DFT results

Within r²SCAN, CsCaAlF₆ (space group F4̄3m) is found to have a formation energy of -3.77 eV per atom.

Within r2SCAN+rVV10, lutetium sesquiselenide (space group C2/m) is found to have a formation energy of -2.03 eV per atom.

VW(BO₃)₂ (space group R3̄) was studied in r2SCAN+U, where its formation energy equals -2.41 eV per atom.

Li₅Pd₆In₅ (space group C2/m) was studied in r2SCAN+rVV10, where its formation energy equals -0.54 eV per atom.

Within r²SCAN, Li2PtSi3 (space group P63/mmc) is found to have a formation energy of -0.53 eV per atom.

Within HSE06, CsTaF6 (space group R-3) is found to have a formation energy of -3.42 eV per atom.

Y₃Sc₃CoPd₂ (space group P6̄2m) was studied in GGA-PBE, where its formation energy equals -0.50 eV per atom.

Rb₃Sb₂Br₉ (space group P3̄m1) was studied in GGA-PBE, where its formation energy equals -1.16 eV per atom.

CaSnN₂ (space group Pna2₁) was studied in r²SCAN, where its formation energy equals -0.58 eV per atom.

Within GGA-PBE, LaTeCl (space group Pnma) is found to have a formation energy of -1.99 eV per atom.

CeCoGa (space group Pnma) was studied in r²SCAN, where its formation energy equals -0.43 eV per atom.

MgAl₂Se₄ (space group P3̄m1) was studied in HSEsol, where its formation energy equals -1.10 eV per atom.

Within r2SCAN+rVV10, K₃VSe₄ (space group Pnma) is found to have a formation energy of -1.25 eV per atom.

Within PBE+U, Ba₃MnTc₂O₉ (space group R3̄m) is found to have a formation energy of -2.41 eV per atom.

Ti2RuH2 (space group I4/mmm) was studied in r²SCAN, where its formation energy equals -0.60 eV per atom.

LuHfTaO₆ (space group P6̄) was studied in r²SCAN, where its formation energy equals -3.46 eV per atom.

Within r2SCAN+rVV10, Ba₂PCl (space group Pnma) is found to have a formation energy of -1.95 eV per atom.

Cs2KLaCl6 (space group R-3) was studied in r2SCAN0, where its formation energy equals -2.54 eV per atom.

Within r2SCAN+U, cobaltous oxide (space group Pbca) is found to have a formation energy of -1.19 eV per atom. Experiment gives CoO (Fm-3m) a formation enthalpy of -237.9 kJ/mol, or -1.233 eV/atom.

Li₅BiO₄ (space group P2₁/m) was studied in r²SCAN, where its formation energy equals -1.79 eV per atom.

Within r²SCAN, Y₂MgCu₂ (space group P4/mbm) is found to have a formation energy of -0.23 eV per atom.

Within r2SCAN+rVV10, ordered Bi₂Se₁.₅S₁.₅ (space group Pmn2₁) is found to have a formation energy of -0.43 eV per atom.

Within r2SCAN+D4, I₅Br₂Cl (space group P1) is found to have a formation energy of -0.07 eV per atom.

Ba2CoSe4 (space group P2/m) was studied in r2SCAN+rVV10, where its formation energy equals -1.37 eV per atom.